First-principles data

Q: What does PBE+D3(BJ) give for a (101)-oriented bismuth oxyselenide surface (I4/mmm) (11.1-Å-thick slab)?
A: The calculated smallest direct gap is 1.418 eV.

Task: estimate the DFT (PBEsol) result for Ga2AlPAs2 (P3m1).
Answer: calculated smallest direct gap 0.932 eV

Q: What does PBE+D3 give for a (010)-oriented InGaPAs surface (Cm) (6.2-Å-thick slab)?
A: The calculated smallest direct gap is 1.095 eV.

Task: estimate the HSE06@PBE result for Si3As3N (P6_3/m).
Answer: calculated smallest direct gap 1.868 eV

Q: What does PBE0@PBE give for an atomically thin sheet of ordered In0.5Ga0.5S (R3m) (4L)?
A: The calculated smallest direct gap is 2.348 eV.

In experiments on bulk BaZrS3 (distorted perovskite, Pnma), the band gap is 1.7 eV (powder, photoluminescence and diffuse reflectance).
Q: What does HSE06 hybrid DFT give for a (100)-oriented GdFeO3-type barium zirconium trisulfide surface (10.8-Å-thick slab)?
A: The calculated smallest direct gap is 1.830 eV.

Experiment gives bulk GaS (hexagonal layered, P63/mmc) a smallest direct gap of 3.1 eV.
Q: What does PBE0@PBE give for an atomically thin sheet of beta-gallium monosulfide (2L)?
A: The calculated smallest direct gap is 3.815 eV.

As measured, Cd2P3I (Cc) has a band gap of 1.83 eV.
Task: estimate the r2SCAN meta-GGA result for Cd2P3I (C2/c).
Answer: calculated smallest direct gap 1.922 eV

Task: estimate the r2SCAN meta-GGA result for a (010)-oriented Al2In2BP5 surface (Cm) (5.8-Å-thick slab).
Answer: calculated smallest direct gap 0.665 eV

Q: What does PBEsol+D3(BJ) give for a sheet of MgGeBr6 (R3) (2 layers)?
A: The calculated smallest direct gap is 1.418 eV.

Task: estimate the PBE+D3(BJ) result for ordered Sn0.5Ge0.5S2 (P2/m).
Answer: calculated smallest direct gap 1.034 eV

Task: estimate the HSE06 hybrid DFT result for a thin film exposing the (001) face of rubidium tetrahydroborate (with a thickness of about 10 Å, orientation given in the ordered crystal's own axes).
Answer: calculated smallest direct gap 6.725 eV

In the lab, GaP (F-43m) shows a smallest direct gap of 2.9 eV.
Q: What does PBE0@PBE give for zinc-blende gallium(III) phosphide (F-43m)?
A: The calculated smallest direct gap is 3.497 eV.

In the lab, bulk NaNbO3 (Pbcm) shows a smallest direct gap of 4.45 eV (295 K, spectroscopic ellipsometry).
Q: What does DFT-LDA give for a (11-20)-oriented rhombohedral sodium niobium oxide surface (R3c) (5.5-Å-thick slab)?
A: The calculated smallest direct gap is 3.289 eV.

Task: estimate the DFT-LDA result for an atomically thin sheet of ZnSn3O4 (I4mm) (3L).
Answer: calculated smallest direct gap 1.684 eV

In the lab, AlN (F-43m) shows a smallest direct gap of 5.93 eV (film, spectroscopic ellipsometry).
Q: What does HSE06@PBE give for a (10-10)-oriented layered hexagonal aluminium nitride surface (P6_3/mmc) (11.5-Å-thick slab)?
A: The calculated smallest direct gap is 2.882 eV.